- RbBr (space group Fm-3m), on the lattice of RbCl: PBEsol static dielectric constant κ 4.4 [lab value: unstrained RbBr (NaCl type, Fm-3m): static permittivity 4.7]
- AlGa₃O₆ (space group Cm): PBEsol ⟨d⟩ from the Al site to its 6 NNs 2.202 Å
- ScTaGa2As2 (space group F222), +1.5% biaxial strain in the (100) plane: PBEsol cell parameter a 5.040 Å, length of lattice vector b 8.885 Å, lattice constant c 9.100 Å, mass per unit volume 8.398 g/cm³, mean nearest-neighbor separation 2.694 Å, shortest bond length from Ta to its first coordination sphere 2.725 Å
- YSc₃GaN₅ (space group R3m), constrained to the YSc₃InN₅ lattice: PBE mean nearest-neighbor separation 2.302 Å, ⟨d⟩ from the Ga site to its 6 NNs 2.259 Å
- HfZr (space group P6̄m2), -1.5% equibiaxial strain in (0001): r2SCAN cell volume per atom 22.4 A^3/atom
- Cs₂AgBiCl₆ double perovskite, (111) plane strained biaxially by -3.6%, remaining dimensions unchanged: r2SCAN mean nearest-neighbor separation 2.829 Å, shortest bond length from Cl to its first coordination sphere 2.608 Å, distance from chlorine to the furthest atom in its first coordination sphere 2.666 Å
- AlB₃As₄ (space group P4̄3m), constrained to the AlB₃P₄ lattice: LDA computed lowest direct bandgap 0.788 eV
- WMoSi₄ (space group P2): PET-OMat-S+D3(BJ) (machine-learned potential) shear modulus (VRH average) 146.4 GPa, isotropic Young's modulus in the Voigt–Reuss–Hill (VRH) scheme 361.1 GPa, Poisson's ratio (Voigt–Reuss–Hill average) 0.233, polycrystalline longitudinal sound velocity 7.133 km s⁻¹, polycrystalline transverse sound velocity 4.207 km s⁻¹, Debye temperature from elastic constants 588.5 K
- Pd: PW91 cell volume per atom 15.3 A^3/atom [lab value: volume 14.75 Å³/atom (diffraction)]
- Ti₂TaNbN₄ (space group Pmm2), constrained to the Zr₂TaNbN₄ lattice: optB88-vdW density of states within about 0.2 eV of the Fermi energy 0.484 states/eV per atom
- wurtzite CuCl (space group P63mc): PBE cell parameter a 3.819 Å, lattice constant c 6.321 Å, mass per unit volume 4.119 g/cm³, mean nearest-neighbor separation 2.332 Å, shortest bond length from Cu to its first coordination sphere 2.332 Å, distance from copper to the furthest atom in its first coordination sphere 2.355 Å [lab value: a = 3.91, c = 6.42 Å (wurtzite, high-temperature phase); CuCl (sphalerite, F-43m): density 4.139 g/cm³ (298 K, X-ray density)]
- β-Co, P = 20 GPa: PBEsol density of states within about 0.2 eV of the Fermi energy 1.085 states/eV per atom, ⟨vF⟩ 3.882 10⁵ m/s, spin polarisation near the Fermi level -68.71 %, maximum local spin moment 1.638 Bohr magnetons, directionally averaged bare plasma frequency 7.734 eV, direction-averaged resistivity scaling figure of merit (ρ0λ) 4.301 10⁻¹⁶ Ω m² [lab value: Co (P63/mmc): product of resistivity and mean free path 12.2 10⁻¹⁶ Ω m² (film, by Fuchs' model, Fuchs-Sondheimer fit of resistivity against thickness); Co (P63/mmc) at ambient pressure: plasma energy 3.97 eV (Drude fit by eye to infrared optical constants); Co (cubic close-packed (fcc), nanocrystalline, Fm-3m): ordered moment 1.8 μB (film, 21.6 nm, for Co, 300 K, SQUID magnetometry)]